Within DFT (PBE), Li$_{8}$CoS$_{6}$ (space group P6$_{3}$cm) is found to have a ΔH$_{f}$ of -1.02 eV atom⁻¹.
Ba$_{3}$CoVO$_{7}$ (space group Aea2) was studied in DFT (r2SCAN), where its theoretical lowest unoccupied minus highest occupied band energy on the Brillouin-zone sampling grid (can exceed the band gap, 0 if smaller than 0.1 eV) equals 0.00 eV.
InB$_{4}$Sb$_{5}$ (space group R3m) was studied in MACE-MPA-0 (machine-learned potential), where its modulus of rigidity (Hill average) equals 27.49 GPa, its modulus of elasticity (Hill average) equals 74.33 GPa, its second-order elastic constant C$_{11}$ equals 148.7 GPa, its second-order elastic constant C$_{12}$ equals 68.28 GPa, its second-order elastic constant C$_{13}$ equals 59.97 GPa and its second-order elastic constant C$_{33}$ equals 99.46 GPa.
Within SCAN, Hf2Sn2PtS10 (space group P3m1) (on the lattice of Hf2Sn2PtSe10) is found to have a theoretical band gap E$_{g}$ of 0.82 eV.
Within LAK, Bi$_{2}$FeAlO$_{6}$ (space group I4/m) (remark: doubtful: it includes the strain energy of another functional's geometry) is found to have a ΔH$_{f}$ of -1.69 eV atom⁻¹.
Au3TaS2Te2 (space group Cmm2) (-0.8% biaxial strain in the (010) plane) was studied in DFT (PBE), where its electron effective mass equals 0.24 mₑ.
SrPbTi$_{2}$O$_{6}$ (space group Cmcm) was studied in DFT (r2SCAN) (remark: doubtful: it includes the strain energy of another functional's geometry), where its ΔH$_{f}$ equals -3.03 eV atom⁻¹.
Within DFT (PBEsol), GaAl3N4 (space group Cm) is found to have a directional harmonic mean hole mass ⟨1/m$_{h}$*⟩⁻¹ of 0.687 mₑ.
Within PET-MAD-S 1.6 (machine-learned potential), K$_{2}$PbSnI$_{6}$ (space group P4/mmm) is found to have a lowest zone-center optical phonon frequency (negative if imaginary) of -51.80 cm-1.
Within PBE+D3(BJ), Al$_{3}$GaO$_{6}$ (space group Cm) (ε$_{biax}$ = -1.5% in the (010) plane) is found to have a theoretical direct band gap of 4.294 eV. Measurements on Al3GaO6 (alloy, R-3c) find a band gap of 7.88 eV (film, XPS energy-loss onset).
Ta$_{3}$V$_{7}$P$_{6}$ (space group P-62m) was studied in DFT (PBE), where its mean atomic volume equals 13.4 Å3/atom.
Ga4PAs2Sb (space group I-42m) was studied in DFT (PBE) (remark: doubtful: the gap is so narrow that the bands may be inverted), where its electron effective mass equals 0.02 mₑ.